melilite-type Sr2CdGe2OS6 / HSE06+D3 / a-axis lattice constant: 9.530 angstrom / length of lattice vector c: 6.140 angstrom; vs measured: a = 9.592 Å (tetragonal)
Pt2B (P63/mmc, hexagonal) / HSEsol / a-axis lattice constant: 2.889 angstrom / length of lattice vector c: 10.288 angstrom
CuInTe2 (I-42d) / BLYP / a-axis lattice constant: 6.444 angstrom / length of lattice vector c: 12.945 angstrom; vs measured: a = 6.179, c = 12.365 Å (chalcopyrite, 298 K)
monoclinic GaTe (C2/m, monoclinic) / BEEF-vdW / a-axis lattice constant: 18.738 angstrom / unit-cell parameter b: 4.184 angstrom / length of lattice vector c: 11.033 angstrom / angle between the a and c axes: 107.62 °; vs measured: a = 17.404, b = 4.077, c = 10.456 Å (on the paper's own axes)